Computed values

crystal; symmetry; functional; result; observed
rhombohedral K2Al(IO3)6; R-3; DFT (r2SCAN); "ρλ product along the least favorable axis 285 ×10⁻¹⁶ Ω m²; current spin polarization -70 %"; -
IrSn2; Fm-3m; DFT (r2SCAN); "ωp 6.03 eV; Fermi-surface rms average of vF 8.64 ×10⁵ m/s; ρ·λ 12.1 ×10⁻¹⁶ Ω m²"; -
HfOs2; P63/mmc; DFT (r2SCAN); calculated Eg (with SOC) 0.00 eV; band gap = 0 eV (a metal, no gap)
tetragonal YPt3Si; I4mm; DFT (r2SCAN); "ħω_p (intraband, unscreened) 4.08 eV; lowest principal unscreened plasma frequency 3.93 eV; lowest-energy plasmon 15.05 eV; −ε′/ε″ (633 nm) 0.10; solar absorptivity of the opaque material 42 %; daylight transmittance of a 10 nm film 23 %"; -